{"compound": "AlY3", "space_group": "#221", "method": "r2SCAN meta-GGA", "shear modulus μ [GPa]": 32.4, "Young's modulus E [GPa]": 79.6, "Poisson coefficient": 0.23, "calculated density [g/cc]": 4.43, "bulk modulus of elasticity [GPa]": 48.8, "universal anisotropy index A^U": 0.14}
{"compound": "ordered Hf2In0.5Ga0.5N", "space_group": "#187", "method": "r2SCAN meta-GGA", "shear modulus μ [GPa]": 105, "Young's modulus E [GPa]": 261, "Poisson coefficient": 0.24, "calculated density [g/cc]": 12, "bulk modulus of elasticity [GPa]": 164, "universal anisotropy index A^U": 0.07}
{"compound": "Ir2SrP2", "space_group": "#15", "method": "r2SCAN meta-GGA", "shear modulus μ [GPa]": 40.8, "Young's modulus E [GPa]": 112, "Poisson coefficient": 0.37, "calculated density [g/cc]": 9.16, "bulk modulus of elasticity [GPa]": 145, "universal anisotropy index A^U": 2.1}
{"compound": "PtMg2Ba", "space_group": "#63", "method": "r2SCAN meta-GGA", "shear modulus μ [GPa]": 21.0, "Young's modulus E [GPa]": 53.3, "Poisson coefficient": 0.27, "calculated density [g/cc]": 5.89, "bulk modulus of elasticity [GPa]": 37.0, "universal anisotropy index A^U": 0.30}
{"compound": "Ga5Pd2Mg4", "space_group": "#10", "method": "r2SCAN meta-GGA", "shear modulus μ [GPa]": 31.9, "Young's modulus E [GPa]": 82.9, "Poisson coefficient": 0.30, "calculated density [g/cc]": 5.69, "bulk modulus of elasticity [GPa]": 66.3, "universal anisotropy index A^U": 0.33}
{"compound": "C10H5FN2", "space_group": "#2", "method": "r2SCAN+rVV10", "shear modulus μ [GPa]": 5.3, "Young's modulus E [GPa]": 14.0, "Poisson coefficient": 0.32, "calculated density [g/cc]": 1.46, "bulk modulus of elasticity [GPa]": 11.7, "universal anisotropy index A^U": 4.8}
{"compound": "Fe5B2", "space_group": "Cmmm", "method": "r2SCAN meta-GGA", "shear modulus μ [GPa]": 123, "Young's modulus E [GPa]": 309, "Poisson coefficient": 0.25, "calculated density [g/cc]": 7.34, "bulk modulus of elasticity [GPa]": 207, "universal anisotropy index A^U": 0.17}
{"compound": "Mn3CrNb2", "space_group": "#166", "method": "r2SCAN meta-GGA", "shear modulus μ [GPa]": 104, "Young's modulus E [GPa]": 247, "Poisson coefficient": 0.19, "calculated density [g/cc]": 7.87, "bulk modulus of elasticity [GPa]": 131, "universal anisotropy index A^U": 0.11}
{"compound": "Pu3K5O12", "space_group": "#189", "method": "r2SCAN meta-GGA", "shear modulus μ [GPa]": 26.1, "Young's modulus E [GPa]": 66.5, "Poisson coefficient": 0.28, "calculated density [g/cc]": 5.46, "bulk modulus of elasticity [GPa]": 45.7, "universal anisotropy index A^U": 1.7}
{"compound": "Bi3NF6", "space_group": "#57", "method": "r2SCAN meta-GGA", "shear modulus μ [GPa]": 31.7, "Young's modulus E [GPa]": 81.9, "Poisson coefficient": 0.29, "calculated density [g/cc]": 8.15, "bulk modulus of elasticity [GPa]": 64.5, "universal anisotropy index A^U": 0.05}
{"compound": "Ga2Ca3N4", "space_group": "#15", "method": "r2SCAN meta-GGA", "shear modulus μ [GPa]": 71.2, "Young's modulus E [GPa]": 178, "Poisson coefficient": 0.25, "calculated density [g/cc]": 4.27, "bulk modulus of elasticity [GPa]": 116, "universal anisotropy index A^U": 0.46, "experimental value": "density 4.211 g/cm³ (α, monoclinic, X-ray density)"}
{"compound": "USb", "space_group": "#166", "method": "r2SCAN+rVV10", "shear modulus μ [GPa]": 34.3, "Young's modulus E [GPa]": 87.1, "Poisson coefficient": 0.27, "calculated density [g/cc]": 9.64, "bulk modulus of elasticity [GPa]": 61.1, "universal anisotropy index A^U": 3.1, "experimental value": "USb (6-coordinated, Fm-3m): bulk modulus 62 GPa; USb (NaCl type, Fm-3m): density 9.98 g/cm³"}
{"compound": "SnPt2Y", "space_group": "#194", "method": "r2SCAN meta-GGA", "shear modulus μ [GPa]": 54.1, "Young's modulus E [GPa]": 144, "Poisson coefficient": 0.33, "calculated density [g/cc]": 12.3, "bulk modulus of elasticity [GPa]": 139, "universal anisotropy index A^U": 0.09}
{"compound": "Nb8Li7O24", "space_group": "#1", "method": "r2SCAN meta-GGA", "shear modulus μ [GPa]": 65.6, "Young's modulus E [GPa]": 164, "Poisson coefficient": 0.25, "calculated density [g/cc]": 4.58, "bulk modulus of elasticity [GPa]": 108, "universal anisotropy index A^U": 0.11}
{"compound": "SrO", "space_group": "#194", "method": "r2SCAN meta-GGA", "shear modulus μ [GPa]": 25.8, "Young's modulus E [GPa]": 69.6, "Poisson coefficient": 0.35, "calculated density [g/cc]": 4.24, "bulk modulus of elasticity [GPa]": 75.0, "universal anisotropy index A^U": 3.8, "experimental value": "SrO (Fm-3m): shear modulus 58.7 GPa, Young's modulus 146.9 GPa (240 K, Hill average of single-crystal elastic constants), Poisson's ratio 0.235 (isotropic average of measured elastic constants), bulk modulus 91.3 GPa (powder); SrO (rock salt, Fm-3m): density 5.009 g/cm³ (298 K, X-ray density)"}
{"compound": "GaFeRu2", "space_group": "#225", "method": "r2SCAN meta-GGA", "shear modulus μ [GPa]": 119, "Young's modulus E [GPa]": 306, "Poisson coefficient": 0.28, "calculated density [g/cc]": 10.3, "bulk modulus of elasticity [GPa]": 236, "universal anisotropy index A^U": 0.44}
{"compound": "hexagonal Rb3Bi", "space_group": "P63/mmc", "method": "r2SCAN+rVV10", "shear modulus μ [GPa]": 5.5, "Young's modulus E [GPa]": 14.2, "Poisson coefficient": 0.28, "calculated density [g/cc]": 3.84, "bulk modulus of elasticity [GPa]": 10.9, "universal anisotropy index A^U": 0.85, "experimental value": "Rb3Bi (cubic): density 4.27 g/cm³ (X-ray density)"}
{"compound": "HfAgYS4", "space_group": "#74", "method": "r2SCAN meta-GGA", "shear modulus μ [GPa]": 25.5, "Young's modulus E [GPa]": 68.0, "Poisson coefficient": 0.33, "calculated density [g/cc]": 5.10, "bulk modulus of elasticity [GPa]": 67.6, "universal anisotropy index A^U": 0.59}
{"compound": "Al6Mn6Ti", "space_group": "#44", "method": "r2SCAN meta-GGA", "shear modulus μ [GPa]": 79.3, "Young's modulus E [GPa]": 186, "Poisson coefficient": 0.18, "calculated density [g/cc]": 4.70, "bulk modulus of elasticity [GPa]": 95.6, "universal anisotropy index A^U": 0.19}
{"compound": "Ga3ZnCa3", "space_group": "#12", "method": "r2SCAN meta-GGA", "shear modulus μ [GPa]": 29.2, "Young's modulus E [GPa]": 72.4, "Poisson coefficient": 0.24, "calculated density [g/cc]": 3.93, "bulk modulus of elasticity [GPa]": 46.4, "universal anisotropy index A^U": 0.19}
{"compound": "In4Pt2LaSr", "space_group": "#38", "method": "r2SCAN meta-GGA", "shear modulus μ [GPa]": 28.2, "Young's modulus E [GPa]": 74.8, "Poisson coefficient": 0.33, "calculated density [g/cc]": 9.25, "bulk modulus of elasticity [GPa]": 68.5, "universal anisotropy index A^U": 1.2}
{"compound": "Ta4MnC2S4", "space_group": "#10", "method": "r2SCAN meta-GGA", "shear modulus μ [GPa]": 76.6, "Young's modulus E [GPa]": 190, "Poisson coefficient": 0.24, "calculated density [g/cc]": 9.15, "bulk modulus of elasticity [GPa]": 121, "universal anisotropy index A^U": 0.37}
{"compound": "Rh2Y3La2", "space_group": "#12", "method": "r2SCAN meta-GGA", "shear modulus μ [GPa]": 22.4, "Young's modulus E [GPa]": 57.5, "Poisson coefficient": 0.28, "calculated density [g/cc]": 6.30, "bulk modulus of elasticity [GPa]": 44.0, "universal anisotropy index A^U": 0.18}
{"compound": "NbZrCAs", "space_group": "#164", "method": "r2SCAN meta-GGA", "shear modulus μ [GPa]": 126, "Young's modulus E [GPa]": 310, "Poisson coefficient": 0.23, "calculated density [g/cc]": 7.34, "bulk modulus of elasticity [GPa]": 192, "universal anisotropy index A^U": 0.27}